Crystal	Space group	measured	Functional	Cell parameter a [Å]	b lattice parameter [Å]	Cell length c [Å]
MgTe2O5	Pbcn	a = 7.239, b = 10.658, c = 5.988 Å (295 K, diffraction, on the paper's own axes)	PBE+D3	7.309	10.693	5.976